At the r2SCAN meta-GGA level, ZrBeSi (P63/mmc, no. 194) shows a volume of 14.5 A^3/atom.

According to r2SCAN meta-GGA, K4PdH4Te (C2/m) has a volume of 26.6 A^3/atom.

According to r2SCAN meta-GGA, TaPt3 (Pm-3m, no. 221) has a volume of 15.7 A^3/atom. When TaPt3 (Pmmn) is measured, the volume is 15.39 Å³/atom (diffraction).

According to r2SCAN+rVV10, WTeO5 (P21, no. 4) has a volume of 14.6 A^3/atom.